{"formula": "Hf₂PtGa", "sg": "Pmmm", "xc": "LAK", "electronic DOS in a window of about ±0.4 eV centered on the Fermi energy [states/eV per atom]": 0.721}
{"formula": "AlGaPAs", "sg": "P-4m2", "case": "2 + 2 superlattice", "xc": "PBEsol", "cell volume per atom [Å³/atom]": 22}
{"formula": "Pb₃CdTe₂Se₂", "sg": "Cm", "case": "1 + 1 superlattice", "xc": "MACE-MPA-0 (machine-learned potential)", "G_Hill [GPa]": 15.64, "Young's modulus E in the Hill approximation [GPa]": 41.35, "maximum phonon frequency at Γ (simulation cell) [1/cm]": 123.2, "polycrystalline Poisson's ratio ν (Hill average)": 0.322, "longitudinal sound velocity vl (polycrystalline) [km/s]": 2.791, "transverse wave speed cT in a polycrystalline solid [km/s]": 1.429}
{"formula": "BaSrMn₂O₆", "sg": "P3̄m1", "case": "2 + 2 superlattice", "xc": "r2SCAN", "remark": "not the ground state", "maximum spin magnetic moment on a single atom [μ_B]": 2.809}
{"formula": "SnSi2Ge3", "sg": "Imm2", "xc": "HSE06", "calculated bandgap [eV]": 0.8}
{"formula": "ZrSSe", "case": "isolated sheet, two layers, parallel, Se over Se", "xc": "PBE+D3(BJ)", "interlayer binding energy of the bilayer [J/m^2]": 0.408}
{"formula": "Hf₃Zr₃C₂N₂", "sg": "Pm", "case": "2 + 2 superlattice", "xc": "r2SCAN", "electronic DOS in a window of about ±0.4 eV centered on the Fermi energy [states/eV per atom]": 0.463}
{"formula": "Li₂SrTaNbO₇", "sg": "I4mm", "case": "1 + 1 superlattice", "xc": "AM05", "cell volume per atom [Å³/atom]": 12}
{"formula": "1T-HfSe2", "sg": "P-3m1", "xc": "HSE06@PBE", "calculated bandgap [eV]": 1.0, "experiment": "band gap 1.1 eV"}
{"formula": "HfTiCN", "sg": "P3m1", "case": "1 + 1 superlattice", "xc": "LDA", "cell volume per atom [Å³/atom]": 11}
{"formula": "NbOS", "case": "isolated sheet, two layers, turned 180°, O over a hollow", "xc": "PBE", "electronic DOS in a window of about ±0.2 eV centered on the Fermi energy [states/eV per atom]": 1.193}
{"formula": "hcp Mg", "sg": "P6₃/mmc", "xc": "PBEsol", "remark": "doubtful", "cell volume per atom [Å³/atom]": 22, "experiment": "volume 23.79 Å³/atom (diffraction)"}
{"formula": "BaSrTi2O6", "sg": "Pmm2", "case": "1 + 1 superlattice", "xc": "PBE", "cell volume per atom [Å³/atom]": 13}
{"formula": "AgCuPdSn", "sg": "Pm", "xc": "PBEsol", "cell volume per atom [Å³/atom]": 16}
{"formula": "GaSe", "case": "isolated sheet, two layers, turned 180°, Se over Se", "xc": "HSE06", "E_vac − E_VBM [eV]": 6.1}
{"formula": "Cu₄O₂SeS", "sg": "P2", "case": "1 + 1 superlattice", "xc": "RPBE", "remark": "doubtful: it includes the strain energy of another functional's geometry", "formation enthalpy [eV/atom]": -0.2}
{"formula": "MoSiC₂", "sg": "P6₃mc", "xc": "PW91", "cell volume per atom [Å³/atom]": 12}
{"formula": "IrNi2Cu3", "sg": "P3m1", "xc": "SevenNet-0 (machine-learned potential)", "cell volume per atom [Å³/atom]": 12}
{"formula": "Hg₄S₃Se", "sg": "Amm2", "xc": "PBE", "formation enthalpy [eV/atom]": -0.1}
{"formula": "WS2", "case": "sheet, two layers, turned 180°, S over a hollow", "xc": "HSE06", "E_vac − E_VBM [eV]": 5.8}
{"formula": "RuOs", "sg": "P6̄m2", "case": "3 + 3 superlattice", "xc": "PBEsol", "density [g/cm3]": 17.75, "average nearest-neighbor distance [Å]": 2.645, "unit-cell parameter a [Å]": 2.713, "c [Å]": 12.83, "mean bond length at the Os site for 12-fold coordination [Å]": 2.687, "mean bond length at the Ru site for 12-fold coordination [Å]": 2.676}
{"formula": "WSTe", "case": "isolated sheet, two layers, turned 180°, S over a hollow", "xc": "r2SCAN+D3(BJ)", "interlayer binding energy of the bilayer [J/m^2]": 0.412}
{"formula": "CaSnF₂I₂", "sg": "P4mm", "xc": "LDA", "cell volume per atom [Å³/atom]": 23}
{"formula": "TaVNb2C2N2", "sg": "Pm", "case": "2 + 2 superlattice", "xc": "PBEsol", "cell volume per atom [Å³/atom]": 10}
{"formula": "PtSSe", "case": "isolated sheet, two layers, turned 180°, Se over Se", "xc": "PBE+D3(BJ)", "calculated bandgap [eV]": 0.7}
{"formula": "Mn₂FeCoPt₂Ni₂", "sg": "P4mm", "case": "2 + 2 superlattice", "xc": "PBEsol", "cell volume per atom [Å³/atom]": 12}
{"formula": "ScInB₂O₆", "sg": "R32", "case": "2 + 2 superlattice", "xc": "PBEsol", "electron effective mass [m_e]": 0.62}
{"formula": "Cs₂CdPbF₆", "sg": "R3̄m", "case": "2 + 2 superlattice", "xc": "PW91", "remark": "doubtful: it includes the strain energy of another functional's geometry", "formation enthalpy [eV/atom]": -2.5}
{"formula": "TiPtSiGe", "sg": "Pm", "case": "1 + 1 superlattice", "xc": "PBEsol", "density [g/cm3]": 9.114, "average nearest-neighbor distance [Å]": 2.530, "unit-cell parameter a [Å]": 5.532, "b [Å]": 3.617, "c [Å]": 6.260, "cell angle beta (conventional cell) [degrees]": 91.17}
{"formula": "Ag₃Au₃Sn₂", "sg": "P6̄m2", "xc": "PET-OMAD-S (machine-learned potential)", "formation enthalpy [eV/atom]": -0.1}
{"formula": "IrPt₂Cu₃", "sg": "P3m1", "xc": "PBE", "unit-cell parameter a [Å]": 2.709, "c [Å]": 13.15, "density [g/cm3]": 15.36, "average nearest-neighbor distance [Å]": 2.637, "mean bond length at the Pt site for 12-fold coordination [Å]": 2.724}
{"formula": "TiSiC₂", "sg": "P6₃mc", "xc": "PBEsol", "electron effective mass [m_e]": 0.65}